Calculated properties

crystal, space group, theory, remark, result, expt.
Cr2(SO4)3, R-3, DFT (r2SCAN), -, lattice constant a 8.126 Å; lattice parameter c 22.069 Å, "a = 8.124, c = 21.944 Å (diffraction)"
Na2Ti2As2O, I4/mmm, optB86b-vdW, -, lattice constant a 4.044 Å; lattice parameter c 15.201 Å, "a = 4.079, c = 15.316 Å (anti-K2NiF4 type, 280 K, powder neutron diffraction)"
alpha-MoO3, Pnma, DFT-PBE, it relaxed far from the starting structure, lattice constant a 16.795 Å; lattice parameter b 3.680 Å; lattice parameter c 3.940 Å, "a = 13.855, b = 3.696, c = 3.963 Å (diffraction, on the paper's own axes)"
ThSi2, P6/mmm, revPBE, -, lattice constant a 4.146 Å; lattice parameter c 4.174 Å, "a = 4.136, c = 4.126 Å (hexagonal)"
MgCu2, Fd-3m, r2SCAN+D4, -, lattice constant a 6.931 Å, a = 7.066 Å (cubic fcc)
rock-salt CaS, Fm-3m, revPBE+D3, -, lattice constant a 5.616 Å, a = 5.7 Å (rock salt)
olivine LiMnPO4, -, PBE+U, -, lattice constant a 10.609 Å; lattice parameter b 6.182 Å; lattice parameter c 4.797 Å, "a = 10.419, b = 6.088, c = 4.73 Å (150 K, four-circle X-ray diffraction, on the paper's own axes)"
Pd, Fm-3m, DFT (LDA), -, lattice constant a 3.839 Å, "a = 3.891 Å (fcc, powder, 298 K, X-ray diffraction)"